First-principles data

We ran r2SCAN+D4 on Cu2SiO4 (space group I-42d) (+1.6% biaxial strain in the (001) plane, other dimensions held) and found that its magnetic moment is 0.29 μ_B/atom.

We ran AM05 on Au<sub>2</sub>Ti (space group I4/mmm) (ε<sub>biax</sub> = -1.2% in the (100) plane) and found that its magnetic moment is 0.07 μ_B/atom.

We ran HSEsol on EuLaPo<sub>2</sub> (space group P4/mmm) ([001]–[100] shear strain: +0.75%) and found that its magnetic moment is 1.76 μ_B/atom.

We ran LDA on MnK<sub>2</sub>Cl<sub>4</sub>Br<sub>2</sub> (space group I4/mmm) (ε<sub>biax</sub> = +2.4% in the (001) plane, all other strains zero) and found that its magnetic moment is 0.33 μ_B/atom.

We ran vdW-DF-cx on In<sub>2</sub>Co<sub>2</sub>LaB (space group P4/mmm) and found that its magnetic moment is 0.24 μ_B/atom.

We ran r²SCAN on In<sub>3</sub>Co<sub>3</sub>Ir<sub>3</sub>Hf<sub>2</sub>Lu (space group Imm2) (remark: not the ground state) and found that its magnetic moment is 0.20 μ_B/atom.

When dicobalt boride (Co<sub>2</sub>B) (space group I4/mcm) (external pressure of 8 GPa) is calculated with optB88-vdW, the magnetic moment is 0.57 μ_B/atom. When Co2B (I4/mcm) at ambient pressure is measured, the saturation moment per atom is 0.5222 μB (single crystal, easy-axis spontaneous magnetization from Arrott-Belov plots).

When Sn<sub>2</sub>Ni<sub>2</sub>PbO<sub>7</sub> (space group I4/mmm) (cell parameters taken from BaNi<sub>2</sub>Sn<sub>2</sub>O<sub>7</sub>) is calculated with optPBE-vdW, the magnetic moment is 0.33 μ_B/atom.

We ran r²SCAN on Mn<sub>3</sub>Ti<sub>2</sub>Y (space group P4/mmm) (cell parameters taken from YTi<sub>2</sub>Ru<sub>3</sub>) (remark: doubtful) and found that its magnetic moment is 1.08 μ_B/atom.

When HfMnFe6Al4 (space group C2/m) is calculated with rVV10, the magnetic moment is 0.32 μ_B/atom.

When Al<sub>2</sub>PdIr<sub>2</sub>FeTi<sub>2</sub> (space group P-4m2) (ε<sub>biax</sub> = +2% in the (001) plane) is calculated with r2SCAN+SOC, the magnetic moment is 0.10 μ_B/atom.

We ran PBEsol on GdSbO<sub>4</sub> (space group P2/c) and found that its magnetic moment is 1.17 μ_B/atom.

We ran HSE06 on CoRh2In (space group Fm-3m) and found that its magnetic moment is 0.72 μ_B/atom.

When MnPtCu2 (space group I4/mmm) is calculated with BLYP, the magnetic moment is 1.02 μ_B/atom.

When Pd<sub>4</sub>RuCo<sub>3</sub>Si<sub>4</sub> (space group I-42m) is calculated with HSE06, the magnetic moment is 0.35 μ_B/atom.

We ran PBEsol on Ga<sub>2</sub>CoNb (space group P4/mmm) and found that its magnetic moment is 0.08 μ_B/atom.

When SrRhCl6 (space group R-3m) is calculated with PBEsol, the magnetic moment is 0.12 μ_B/atom.

We ran HSE12 on Ba2V3O9 (space group P21) and found that its magnetic moment is 0.07 μ_B/atom.

We ran PBEsol on In<sub>2</sub>Zn<sub>2</sub>FePdTi<sub>2</sub> (space group P-4m2) and found that its magnetic moment is 0.11 μ_B/atom.

When Pd<sub>2</sub>AuNi<sub>3</sub>Cr<sub>2</sub> (space group Fmmm) is calculated with PBEsol, the magnetic moment is 0.67 μ_B/atom.

When InMn<sub>3</sub>C (space group Pm-3m) is calculated with LDA (VWN), the magnetic moment is 1.33 μ_B/atom.

We ran mBEEF on AgMnO2 (space group C2/m) (+2% biaxial strain in the (100) plane, other dimensions held) (remark: not the ground state) and found that its magnetic moment is 1.00 μ_B/atom.

When Fe<sub>2</sub>MnSi<sub>3</sub> (space group Cmmm) is calculated with HSE03, the magnetic moment is 1.16 μ_B/atom.

When SnIrCoMn (space group Pmmm) is calculated with WC, the magnetic moment is 1.13 μ_B/atom.